DFT results

[PBE] Y4AsO4Cl [C2/m, No. 12]: lattice constant a = 13.67 angstrom, length of lattice vector b = 3.860 angstrom, unit-cell parameter c = 7.849 angstrom, mass density = 4.814 g/cm3, average nearest-neighbor distance = 2.376 angstrom, β angle of the conventional unit cell = 118.0 °
[PBE] ordered Ta0.5Nb0.5C [P3m1, No. 156]: lattice constant a = 3.169 angstrom, unit-cell parameter c = 15.52 angstrom, mass density = 10.99 g/cm3, average nearest-neighbor distance = 2.233 angstrom
[PBEsol] ordered In1.5Al0.5O3 [R3, No. 146], biaxially strained by +0.8% in the (0001) plane: lattice constant a = 5.380 angstrom, unit-cell parameter c = 13.96 angstrom, mass density = 6.653 g/cm3, average nearest-neighbor distance = 2.004 angstrom, d_min(In–first shell) = 2.117 angstrom, longest In–neighbour distance in the first coordination sphere = 2.281 angstrom
[PBE+U] Gd5Ru3Ga2 [I2_13, No. 199]: lattice constant a = 9.707 angstrom
[PBE] ordered Ga0.5Al0.5P0.5Sb0.5 [Pmm2, No. 25]: lattice constant a = 4.137 angstrom, length of lattice vector b = 4.143 angstrom, unit-cell parameter c = 5.880 angstrom, mass density = 4.110 g/cm3, average nearest-neighbor distance = 2.491 angstrom
[PBEsol] ScInGa2O6 [P3m1, No. 156], P = 6 GPa: lattice constant a = 3.284 angstrom, unit-cell parameter c = 12.00 angstrom, mass density = 5.855 g/cm3, average nearest-neighbor distance = 1.993 angstrom, d_min(In–first shell) = 2.168 angstrom, longest In–neighbour distance in the first coordination sphere = 2.178 angstrom
[PBE+U] clinopyroxene NaVGe2O6: lattice constant a = 10.18 angstrom, length of lattice vector b = 8.952 angstrom, unit-cell parameter c = 5.592 angstrom, β angle of the conventional unit cell = 106.5 °; vs measured: a = 9.96, b = 8.853, c = 5.486 Å (295 K, on the paper's own axes)
[PBE] Co2Ir2NiCu3 [P1, No. 1], biaxially strained by +1.6% in the (001) plane: lattice constant a = 4.577 angstrom, length of lattice vector b = 5.292 angstrom, unit-cell parameter c = 8.503 angstrom, mass density = 12.32 g/cm3, average nearest-neighbor distance = 2.513 angstrom, d_min(Co–first shell) = 2.441 angstrom
[PBEsol] Mg5ZnO6 [Cmmm, No. 65], P = 4 GPa: lattice constant a = 4.189 angstrom, length of lattice vector b = 12.57 angstrom, unit-cell parameter c = 4.188 angstrom, mass density = 4.260 g/cm3, average nearest-neighbor distance = 2.085 angstrom, d_min(Mg–first shell) = 2.076 angstrom
[r2SCAN] TaGe2Sb [R3m, No. 160]: lattice constant a = 3.727 angstrom, unit-cell parameter c = 20.72 angstrom, mass density = 8.956 g/cm3, average nearest-neighbor distance = 2.646 angstrom, d_min(Ge–first shell) = 2.551 angstrom, longest Ge–neighbour distance in the first coordination sphere = 2.655 angstrom
[r2SCAN] Ge8Se3Te5 [Cm], +1.5% biaxial strain in the (001) plane: lattice constant a = 7.801 angstrom, length of lattice vector b = 4.161 angstrom, unit-cell parameter c = 26.47 angstrom, mass density = 5.634 g/cm3, average nearest-neighbor distance = 2.707 angstrom, d_min(Se–first shell) = 2.578 angstrom
[PBEsol] HfTi2Si3 [Cmmm]: lattice constant a = 3.694 angstrom, length of lattice vector b = 4.317 angstrom, unit-cell parameter c = 11.38 angstrom, mass density = 6.564 g/cm3, average nearest-neighbor distance = 2.623 angstrom
[LDA] Y2HfSiO7 [Cm, No. 8], under uniaxial strain of +0.5% in the [001] direction: lattice constant a = 6.738 angstrom, length of lattice vector b = 9.043 angstrom, unit-cell parameter c = 5.148 angstrom, mass density = 5.347 g/cm3, average nearest-neighbor distance = 1.841 angstrom, d_min(Si–first shell) = 1.630 angstrom
[PBEsol] TiNbRu2 [Fm-3m, No. 225], P = 15 GPa: lattice constant a = 6.075 angstrom, mass density = 10.16 g/cm3, average nearest-neighbor distance = 2.631 angstrom, d_min(Nb–first shell) = 2.631 angstrom, longest Nb–neighbour distance in the first coordination sphere = 2.631 angstrom, ΔV/V = -5.297 %
[PBEsol] InGa3Al2P2As4 [P1, No. 1], ordered P1 structure with 50% unlike-atom pairs: lattice constant a = 6.925 angstrom, length of lattice vector b = 6.925 angstrom, unit-cell parameter c = 6.932 angstrom, mass density = 4.516 g/cm3, average nearest-neighbor distance = 2.408 angstrom
[r2SCAN] BaSrHf2O6 [Imm2], at 5 GPa: lattice constant a = 5.797 angstrom, length of lattice vector b = 8.159 angstrom, unit-cell parameter c = 5.816 angstrom, mass density = 8.185 g/cm3, average nearest-neighbor distance = 2.171 angstrom, d_min(Ba–first shell) = 2.649 angstrom
[r2SCAN] LaAu2Si2 [I4/mmm, No. 139], biaxially strained by -1.5% in the (001) plane: lattice constant a = 4.305 angstrom, unit-cell parameter c = 10.38 angstrom, mass density = 10.16 g/cm3, average nearest-neighbor distance = 2.628 angstrom, d_min(Au–first shell) = 2.576 angstrom, longest Au–neighbour distance in the first coordination sphere = 2.576 angstrom; vs measured: unstrained LaAu2Si2 (I4/mmm): a = 4.337, c = 10.18 Å (diffraction)
[PBEsol] Fe2GaP [P2_1, No. 4]: lattice constant a = 4.505 angstrom, length of lattice vector b = 4.489 angstrom, unit-cell parameter c = 4.512 angstrom, mass density = 7.747 g/cm3, average nearest-neighbor distance = 2.243 angstrom, β angle of the conventional unit cell = 93.77 °
[rev-vdW-DF2] MoReTe4 [C2/m, No. 12], under uniaxial strain of -2.4% in the [010] direction: lattice constant a = 29.51 angstrom, length of lattice vector b = 3.335 angstrom, unit-cell parameter c = 6.308 angstrom, mass density = 8.627 g/cm3, average nearest-neighbor distance = 2.704 angstrom, d_min(Re–first shell) = 2.659 angstrom
[PBE] ordered InGa0.5Al0.5O3 [R3, No. 146]: lattice constant a = 5.232 angstrom, unit-cell parameter c = 14.23 angstrom, mass density = 6.237 g/cm3, average nearest-neighbor distance = 1.984 angstrom
[PBE+D3(BJ)] BiSbSeTe2 [Cm, No. 8], biaxially strained by -1.5% in the (001) plane: lattice constant a = 19.82 angstrom, length of lattice vector b = 4.176 angstrom, unit-cell parameter c = 7.424 angstrom, mass density = 7.221 g/cm3, average nearest-neighbor distance = 2.972 angstrom, d_min(Se–first shell) = 2.838 angstrom
[PBE+D3(BJ)] WMoS4 [Pm]: lattice constant a = 5.466 angstrom, length of lattice vector b = 3.155 angstrom, unit-cell parameter c = 6.280 angstrom, mass density = 6.537 g/cm3, average nearest-neighbor distance = 2.401 angstrom, β angle of the conventional unit cell = 106.9 °
[PBE] Ba2TiSnO6 [P4/mmm], +1.5% biaxial strain in the (001) plane: lattice constant a = 4.181 angstrom, unit-cell parameter c = 8.118 angstrom, mass density = 6.286 g/cm3, average nearest-neighbor distance = 2.204 angstrom, d_min(Ba–first shell) = 2.869 angstrom, longest Ba–neighbour distance in the first coordination sphere = 2.959 angstrom
[PBE] GeSi5N8 [Pm], -1.5% biaxial strain in the (001) plane: lattice constant a = 7.602 angstrom, length of lattice vector b = 2.911 angstrom, unit-cell parameter c = 7.777 angstrom, mass density = 3.593 g/cm3, average nearest-neighbor distance = 1.740 angstrom, d_min(Si–first shell) = 1.724 angstrom